{"compound": "CuPbF6", "space_group": "P-1", "system": "+2.25% shear strain between [001] and [100]", "method": "r2SCAN", "largest on-site spin moment [μ_B]": 0.846}
{"compound": "double perovskite MoNiBa2O6", "method": "PBEsol", "remark": "not the ground state", "largest on-site spin moment [μ_B]": 1.611, "experimental value": "ordered moment 2.04 μB (for Ni, by neutron diffraction, on a powder)"}
{"compound": "Co5Mg3O8", "space_group": "P3m1, No. 156", "method": "PBEsol", "remark": "not the ground state", "largest on-site spin moment [μ_B]": 2.514}
{"compound": "CrInNa2O4", "space_group": "C2/m, No. 12", "system": "+1.5% biaxial strain in (001), no Poisson relaxation", "method": "PBE", "largest on-site spin moment [μ_B]": 2.855, "strain energy [meV/atom]": 3.512, "average of the two in-plane principal stresses (tension taken as positive) [GPa]": 3.429}